Simulation summary

compound; symmetry; system; functional; remark; result; observed
tetragonal Ta-W compound TaW2; I4/mmm, No. 139; -; PET-OMAD-S (machine-learned potential); -; volume 16.3 A^3/atom; -
antiperovskite Sr3NSb; Pm-3m, No. 221; -; RPBE; -; calculated smallest direct gap 0.263 eV; band gap = 1.15 eV (powder, diffuse reflectance)
cubic Ti-Cu-Ga compound TiCu2Ga; Fm-3m, No. 225; -; PET-OMAD-S (machine-learned potential); -; volume 13.1 A^3/atom; -
NbMoSi4; Cmmm; -; LDA; -; E_f -0.55 eV/atom; -
NaCl-type InTe; -; -; PBE+D3; -; calculated electronic band gap 0.00 eV; InTe (I4/mcm): band gap = 0.22 eV (polycrystal, optical absorption)
orthorhombic ordered Ba0.5Sr0.5Pd2As2; Cmmm, No. 65; -; PET-OMat-S (machine-learned potential); doubtful: the cell and its end members may not have kept one structure; alloy formation enthalpy from the I4/mmm parent compounds SrPd2As2 and BaPd2As2 2.839 meV per atom; -
rhombohedral MgGeN2; R-3m, No. 166; ε_biax = -1.5% in the (0001) plane; PBEsol; -; "a-axis lattice constant 2.921 Å; c 14.98 Å; crystal density 5.623 g cm⁻³; ⟨dNN⟩ 2.061 Å; shortest Ge–neighbor distance in the first coordination shell 2.022 Å; longest Ge bond length in the first coordination shell 2.022 Å"; unstrained MgGeN2 (Pna21): density = 4.41 g/cm³ (X-ray density, X-ray powder diffraction)
orthorhombic W-Ag-Pt compound W2AgPt; Pmm2, No. 25; -; PBEsol; -; "minimum optical phonon frequency ω_min at the Γ point (imaginary modes negative) 65.02 cm⁻¹; electron-phonon coupling strength λ 0.341; electron mean free path at 300 K 7.232 nm"; -
V; Im-3m; -0.5% biaxial strain in the (001) plane; PET-MAD-S 1.6 (machine-learned potential); -; "energy difference ΔE with respect to the unstrained lattice 0.393 meV per atom; average in-plane stress (σxx + σyy)/2 (tensile > 0) -0.916 GPa"; -
cubic Pb3NBi; Pm-3m, No. 221; -; PBE; -; calculated electronic band gap 0.00 eV; -
tetragonal ordered Sc0.5In0.5N; P-4m2, No. 115; uniaxial [001] strain of +1.2%; PET-MAD-S 1.6 (machine-learned potential); -; volume 15.2 A^3/atom; -
tetragonal Ni-Ru-Cu compound NiRuCu2; I4/mmm, No. 139; -; PBEsol; -; "longitudinal wave velocity of the polycrystalline aggregate 5.473 km s⁻¹; polycrystalline shear wave velocity 2.566 km s⁻¹; θD from elastic constants 377.9 K"; -
hexagonal W2NbC3 (tungsten niobium carbide); P-6m2, No. 187; -; r²SCAN; -; "minimum optical phonon frequency ω_min at the Γ point (imaginary modes negative) 132.9 cm⁻¹; ρab (phonon-limited, 300 K) 19.38 μΩ-cm; ρc (phonon-limited, 300 K) 82.08 μΩ-cm; electron-phonon coupling strength λ 0.392; electron mean free path at 300 K 6.175 nm"; -
hcp Mg; P63/mmc, No. 194; -; CHGNet 0.3.0 (machine-learned potential); without LO-TO splitting; highest phonon wavenumber at q = 0 (without LO–TO splitting) 166 cm⁻¹; highest zone-centre phonon = 7.23 THz, or 241 cm⁻¹ (hcp, 290 K, Γ3+ mode, from force-constant fit to measured phonon data)
wurtzite CdS; P63mc; at 2 GPa; Stillinger-Weber (force field); -; volume 24.1 A^3/atom; CdS (P63mc) at ambient pressure: volume = 25.12 Å³/atom (diffraction)
B2 LuAu; Pm-3m; +1.5% biaxial strain in the (001) plane; CHGNet 0.3.0 (machine-learned potential); -; "energy difference ΔE with respect to the unstrained lattice 2.095 meV per atom; average in-plane stress (σxx + σyy)/2 (tensile > 0) 1.031 GPa"; -